Calculated properties

CaCl2-type Br₂Ca, (001)-oriented surface, 6.5 Å thick; PBEsol; ionization potential (IP): 6.22 eV
ordered TiGa₀.₅Al₀.₅ (Pmmm), (110)-oriented surface, 9.2 Å thick; r2SCAN; electronic density of states near the Fermi level (within about 0.2 eV): 0.974 states/eV per atom
CMnV (I4̄m2), (100)-oriented surface, 5.9 Å thick; PBEsol (remark: doubtful); theoretical bandgap energy: 0.00 eV
Al₆TaTi (C2/m), (010)-oriented surface, 5.7 Å thick; PBE (remark: doubtful: it includes the strain energy of another functional's geometry); surface formation energy: 2.00 J m-2
Cu, (110) thin film, with a thickness of about 10 Å; LDA; electron work function: 4.49 eV
ordered Hf₀.₅Zr₀.₅SeTe (C2/m), two-dimensional structure, number of layers: 1; LDA; electron work function: 5.15 eV
ZnCdHg8S10 (C222); PBE; average bond length from Zn to its 4 closest atoms: 2.384 Å
Fe₂Lu (Fd3̄m), Ta replacing Lu, 25% Ta doping; revPBE; electronic density of states near the Fermi level (within about 0.4 eV): 0.733 states/eV per atom; spin polarization P close to the Fermi level: 1.83 %; total spin magnetic moment of the cell: 12.74 μB; largest local magnetic moment (spin contribution): 1.845 μB
CoSi (Pnma); PBE+rVV10L; atomic volume: 11.6 A^3/atom
Mg3Zn2HgO6 (C2), (100) surface, 14.7 Å film; PBE+U+D3(BJ); theoretical bandgap energy: 1.35 eV
ordered Na₀.₅Li₀.₅Ta₀.₅Nb₀.₅O₃ (R3); PBE; directional harmonic mean hole mass ⟨1/mh*⟩⁻¹: 2.813 m_0; polycrystalline shear modulus in the Voigt-Reuss-Hill approximation: 52.29 GPa; E_VRH: 131.2 GPa; single-crystal elastic constant C11: 183.4 GPa; single-crystal elastic constant C12: 44.69 GPa; single-crystal elastic constant C13: 41.50 GPa
PtS₂Se₂Sn (Pm), two-dimensional structure, number of layers: 1; HSE06@PBE (remark: doubtful); electron affinity: 4.35 eV
AsFe₂I (P4mm), two-dimensional structure, number of layers: 1; PBE+D3(BJ); heat of formation: 0.15 eV atom⁻¹
Sn4S5Se3 (Pm), sheet, 1 layer; PET-OMAD-S+D3(BJ) (machine-learned potential); cleavage energy: 0.51 J m-2
AlGaSc (Imma); PET-OMAD-S (machine-learned potential); shear sound speed (polycrystalline): 3.618 km/s; Debye temperature ΘD from the average sound velocity: 461.5 K
PtNiGeSi (P21/m), (010) surface, 7.2 Å film; PBE; mean nearest-neighbour distance: 2.332 Å; distance between the top and bottom atomic planes of the slab: 5.734 Å; min. internuclear distance: 2.262 Å
BrCdI (P3m1), two-dimensional structure, 2 monolayers; PBE+D3(BJ); mean nearest-neighbour distance: 2.882 Å; thickness t measured between outermost atomic centres: 9.897 Å; average layer spacing d_avg: 6.581 Å
TaW2MoSe8 (Pmm2), neutral Se vacancy (site 3 of 4), 24-atom cell, from the pure elements; PET-OMat-S (machine-learned potential) (remark: doubtful: it includes the strain energy of another functional's geometry); formation energy E_f: 2.60 eV
FeNi (R3̄m), (112̄0)-oriented surface, 7.4 Å thick; PBEsol; electron work function: 4.34 eV
AgCo₂Ta (Fm3̄m); EAM (force field); atomic volume: 14.1 A^3/atom
Ag₂NiSn (P4/nmm), (100)-oriented surface, 6.3 Å thick; PBEsol; surface formation energy: 1.15 J m-2
CdCl2 (C2/m), Al substituting for Cd, 1 in 12; PBE+D3(BJ); lattice parameter along the a axis: 6.679 Å; lattice parameter b: 3.865 Å; lattice constant c: 6.233 Å; average bond length at the dopant site (6 nearest neighbors): 2.357 Å; change in average atomic volume: 0.069 %
ordered Hf₀.₂₅Ti₀.₇₅Si (Pm), Sc replacing Hf, 1/4 substitution; r2SCAN; electronic density of states near the Fermi level (within about 0.4 eV): 0.360 states/eV per atom
N₂OSi₂, (010) thin film, with a thickness of about 8 Å; PBE; ionization potential (IP): 6.54 eV
anti-CdI2-type CTa₂; r2SCAN; atomic volume: 13.8 A^3/atom; vs measured: volume = 13.77 Å³/atom (293 K, diffraction)
ordered Mg₀.₅Cd₀.₂₅Zn₀.₂₅O (Cm), (010)-oriented surface, 6.7 Å thick; WC; electron affinity: 3.75 eV
CoGePtSi (P2₁); PBEsol; heat of formation: -0.37 eV atom⁻¹
ordered CoGe₀.₅Si₀.₅ (P2₁), (100)-oriented surface, 4.5 Å thick; PBEsol (remark: doubtful: it includes the strain energy of another functional's geometry); surface formation energy: 1.74 J m-2
rutile-type O₂Ru, (100)-oriented surface, 8.9 Å thick; PBE (remark: doubtful: it includes the strain energy of another functional's geometry); surface formation energy: 1.37 J m-2
Al₂CS (P3m1), (112̄0)-oriented surface, 5.2 Å thick; PBE (remark: doubtful: it includes the strain energy of another functional's geometry); surface formation energy: 1.23 J m-2
CuPt-ordered GaAs₀.₅Sb₀.₅ (R3m); PBEsol; lattice parameter along the a axis: 4.168 Å; lattice constant c: 20.44 Å; mass density: 5.447 g/cc; mean nearest-neighbour distance: 2.503 Å; min. internuclear distance: 2.450 Å
GeSSe (P3m1); PBE+D3(BJ); lattice parameter along the a axis: 3.512 Å; lattice constant c: 5.837 Å